DFT results

| compound | space group | system | theory | remark | result | experimental value |
|---|---|---|---|---|---|---|
| hexagonal WSSe | P-6m2 | biaxially strained by -0.8% in the (0001) plane | GFN1-xTB (tight binding) | - | volume 17.7 Å³ per atom | - |
| TaNb2P3 | Cmmm | - | PBEsol | - | density of states within about 0.4 eV of the Fermi level 0.577 states/eV per atom | - |
| trigonal Cd5HgS5Se | P3m1 | - | PET-OMAD-S (machine-learned potential) | - | lowest optical phonon at the zone centre (negative if imaginary) 19.94 cm⁻¹ | - |
| tetragonal BaCoSnTe4 | I-4 | - | MS2 | - | calculated band gap 0.20 eV | - |
| rocksalt BaS | - | - | r²SCAN | - | energy of formation -2.45 eV per atom | formation enthalpy = -442 kJ/mol (cubic) |
| orthorhombic SiGe | Pmma | biaxially strained by -2% in the (100) plane | PET-OMAD-S (machine-learned potential) | without LO-TO splitting | top optical phonon 488 cm⁻¹ | Si0.5Ge0.5 (diamond-type random alloy, Fd-3m): highest zone-centre phonon = 490 cm⁻¹ (film, 300 K, Raman scattering) |
| tetragonal Ba3In2O5Cl2 | I4/mmm | - | PET-OMAD-S (machine-learned potential) | without LO-TO splitting | top optical phonon 687 cm⁻¹ | - |
| monoclinic InGaAl2O6 | Cm | - | PBE | doubtful: it includes the strain energy of another functional's geometry | energy of formation -2.28 eV per atom | - |